Computed values

1. PtAlCu2 in I-4m2: r2SCAN (remark: without LO-TO splitting) top zone-centre optical mode 287 cm-1
2. Ga₂PdLi in Fm3̄m, No. 225: PET-OMAD-S (machine-learned potential) (remark: without LO-TO splitting) top zone-centre optical mode 351 cm-1
3. SnKSb in P6₃mc, No. 186: PBEsol (remark: without LO-TO splitting) top zone-centre optical mode 176 cm-1
4. titanium difluoride (TiF₂) in Fm3̄m, No. 225: PBEsol (remark: without LO-TO splitting) top zone-centre optical mode 365 cm-1
5. GaInAs2 in R-3m: PBEsol (remark: without LO-TO splitting) top zone-centre optical mode 146 cm-1
6. ordered Ta₀.₄Nb₀.₆ in R3̄m, No. 166: PBEsol (remark: without LO-TO splitting) top zone-centre optical mode 191 cm-1
7. Pb2ZnSe2Te in I4/mmm: PET-MAD-S 1.6 (machine-learned potential) (remark: without LO-TO splitting) top zone-centre optical mode 147 cm-1
8. RuZr₂B in P6₃/mmc, No. 194: PET-MAD-S 1.6 (machine-learned potential) (remark: without LO-TO splitting) top zone-centre optical mode 562 cm-1
9. cubic sodium sulfide: PET-OMAD-S (machine-learned potential) (remark: without LO-TO splitting) top zone-centre optical mode 199 cm-1
10. ordered AlP₀.₅Sb₀.₅ in P3m1, No. 156, 2 GPa: PBEsol (remark: without LO-TO splitting) top zone-centre optical mode 427 cm-1
11. α-tin, (001) in-plane biaxial strain of +1%, no out-of-plane cell relaxation: PBE (remark: without LO-TO splitting) top zone-centre optical mode 178 cm-1 [experiment: Sn (alpha-Sn, diamond structure, Fd-3m): highest zone-centre phonon 197 cm⁻¹ (film, Raman spectroscopy)]
12. sphalerite-type cadmium telluride, (001) plane strained biaxially by -1%: PET-MAD-S 1.6 (machine-learned potential) (remark: without LO-TO splitting) top zone-centre optical mode 138 cm-1 [experiment: unstrained CdTe (F-43m): highest zone-centre phonon 141 cm⁻¹ (Raman scattering)]
13. β-cristobalite silica in I4̄2d, No. 122, -2% [001] uniaxial strain: PBEsol (remark: without LO-TO splitting) top zone-centre optical mode 1110 cm-1 [experiment: unstrained SiO2 (P42/mnm): highest zone-centre phonon 966.2 cm⁻¹ (Raman)]
14. MoSi₃C₄ in P3m1, No. 156: PET-OMAD-S (machine-learned potential) (remark: without LO-TO splitting) top zone-centre optical mode 840 cm-1
15. L12 ZrAl3 in Pm-3m: PBEsol (remark: without LO-TO splitting) top zone-centre optical mode 329 cm-1
16. hexagonal magnesium diboride, (112̄0) plane strained biaxially by -1.6%: r2SCAN (remark: without LO-TO splitting) top zone-centre optical mode 725 cm-1
17. NbW in Pm3̄m, No. 221, lattice parameters set to WMo values: PET-OMAD-S (machine-learned potential) (remark: without LO-TO splitting) top zone-centre optical mode 261 cm-1
18. Mo₂Nb in I4/mmm, No. 139: LDA (remark: without LO-TO splitting) top zone-centre optical mode 265 cm-1
19. δ-SnAu: r2SCAN (remark: without LO-TO splitting) top zone-centre optical mode 155 cm-1
20. In₂GaP₃ in P3m1, No. 156: PBEsol (remark: without LO-TO splitting) top zone-centre optical mode 357 cm-1
21. Ag₂Sc in I4/mmm, No. 139: PBEsol (remark: without LO-TO splitting) top zone-centre optical mode 219 cm-1
22. cubic boron arsenide in F4̄3m, No. 216, (111) plane strained biaxially by +1.2%: PBEsol (remark: without LO-TO splitting) top zone-centre optical mode 690 cm-1 [experiment: unstrained BAs (zinc blende, F-43m): highest zone-centre phonon 697.7 cm⁻¹ (single crystal, Raman spectroscopy)]
23. ordered Mg₀.₅Hg₀.₅Se₀.₅Te₀.₅ in R3m, No. 160: PET-OMAD-S (machine-learned potential) (remark: without LO-TO splitting) top zone-centre optical mode 243 cm-1
24. rock-salt barium sulfide, 1 GPa: LDA (remark: without LO-TO splitting) top zone-centre optical mode 160 cm-1 [experiment: BaS (Fm-3m) at ambient pressure: highest zone-centre phonon 150 cm⁻¹ (infrared reflection TO mode)]